Benchmark for diaspore (AlO(OH))

Volume: experiment: 7.37 Å³/atom (diffraction); 7.38 Å³/atom (diffraction) | calculated: MACE-MPA-0+D3(BJ) (machine-learned potential) 7.425 Å³/atom; r2SCAN meta-GGA 7.36 Å³/atom; SevenNet-0 (machine-learned potential) 7.515 Å³/atom; HSE06 hybrid DFT 7.35 Å³/atom; r²SCAN+D4 7.29 Å³/atom; GGA-PBE 7.589 Å³/atom; DFT-LDA 7.08 Å³/atom; AM05 7.35 Å³/atom; MS2 7.4 Å³/atom; GGA-PBEsol 7.305 Å³/atom; SCAN 7.3 Å³/atom; HSE06+D3 7.17 Å³/atom; PBE0 7.35 Å³/atom; optB86b-vdW 7.44 Å³/atom
Density: experiment: 3400 kg/m³, or 3.4 g/cm³ (diaspore, α, 298 K); 3.38 g/cm³ (diaspore, 298 K); 3.35 g/cm³ (α) | calculated: PBE+D3(BJ) 3.375 g/cm³; r²SCAN+D4 3.42 g/cm³; GGA-PBE 3.28 g/cm³; r2SCAN meta-GGA 3.38 g/cm³; GGA-PBEsol 3.409 g/cm³; r²SCAN+rVV10 3.41 g/cm³
Bulk modulus: experiment: 145.3 GPa (ultrasonics by Haussühl) | calculated: r2SCAN meta-GGA 155 GPa; PBE0 155 GPa; rVV10 147 GPa; MACE-MPA-0+D3(BJ) (machine-learned potential) 153.6 GPa; RPA, on the r²SCAN structure 145 GPa; PET-OMAD, Reuss's bound at 300 K, on a structure that the potential relaxed and DFT didn't 151 GPa; GGA-PBE 141.8 GPa; revTPSS 151 GPa; DFT-LDA 178 GPa; GGA-PBEsol 160 GPa; PET-MAD, Reuss's bound at 300 K, on a structure that the potential relaxed and DFT didn't 141 GPa; optB88-vdW 152 GPa; HSE06 hybrid DFT 155 GPa; optB86b-vdW 154 GPa
Formation energy: experiment: -1998.9 kJ/mol for Al2O3(H2O), or -2.5897 eV/atom (formation enthalpy, diaspore, 298 K); -1000 kJ/mol, or -2.59 eV/atom (formation enthalpy, evaluated fit to measured solubilities and phase equilibria); -2000 kJ/mol for Al2O3(H2O), or -2.591 eV/atom (formation enthalpy, diaspore, 298 K) | calculated: SCAN -2.543 eV/atom; BEEF-vdW -2.26 eV/atom; PBE+D3(BJ) -2.379 eV/atom; revPBE -2.106 eV/atom; HSEsol -2.497 eV/atom; PBEsol+D3(BJ) -2.418 eV/atom; GGA-PBEsol -2.432 eV/atom; PBE+D3 -2.348 eV/atom; HSE06+D3 -2.453 eV/atom; DFT-LDA -2.678 eV/atom; PBE0 -2.404 eV/atom; r2SCAN meta-GGA -2.498 eV/atom; HSE06 hybrid DFT -2.392 eV/atom; GGA-PBE -2.303 eV/atom
Shear modulus: experiment: 117.2 GPa (by Brillouin spectroscopy, on a single crystal) | calculated: MS2 117 GPa; RPBE 100 GPa; GGA-PBE 110 GPa; SevenNet-0 (machine-learned potential) 110.2 GPa; LAK 119 GPa; DFT-LDA 130 GPa; PBE+D3(BJ) 119.5 GPa; BLYP 103 GPa; HSE06 hybrid DFT 121 GPa; r2SCAN meta-GGA 121 GPa; PBE0 120 GPa; GGA-PBEsol 120 GPa; MACE-MPA-0+D3(BJ) (machine-learned potential) 113.8 GPa; vdW-DF2 99.3 GPa